With r2SCAN, we obtain for β-plumbous fluoride a theoretical least direct gap of 5.08 eV. Measurements on it find a band gap of 5.0 eV (cubic).
With r²SCAN+D4, we obtain for monoclinic BaIn2O4 (space group P21/c) a theoretical least direct gap of 1.89 eV. Experiment gives it a band gap of 2.8 eV (monoclinic, powder, diffuse reflectance).